Simulation summary

compound & symmetry & case & theory & result & observed \\
\hline
TaTiIr$_{10}$ & Pmma & superlattice with 2/2 periodicity & PBEsol & mean atomic volume 14 Å³ per atom & - \\
GeP & - & two-dimensional crystal, parallel bilayer, P-on-P stacking & MACE-MPA-0+D3(BJ) (machine-learned potential) & bilayer binding energy 0.323 J/m^2 & - \\
CdPbAsP & P$\bar{4}$ & superlattice with 2/2 periodicity & PBEsol & mean atomic volume 28 Å³ per atom & - \\
L10 CoNi & P4/mmm & superlattice with 1/1 periodicity & PBEsol+SOC & density of states within about 0.4 eV of the Fermi energy 1.187 states/eV per atom; highest spin magnetic moment among all atomic sites 1.648 Bohr magnetons; highest atom-resolved orbital moment m$_{L}$ in absolute value 0.081 Bohr magnetons & CoNi (alloy, Fm-3m): ordered moment 1.8 μB (for Co, neutron diffuse scattering) \\